DFT results

TiBaLi$_{2}$Se$_{4}$ (space group No. 121)
functional: r2SCAN+rVV10
volume: 25.9 Å³/atom

arsenic pentoxide (space group No. 52)
functional: hybrid DFT (HSE06)
volume: 13.8 Å³/atom
observed: As2O5 (P212121): volume 12.07 Å³/atom (diffraction)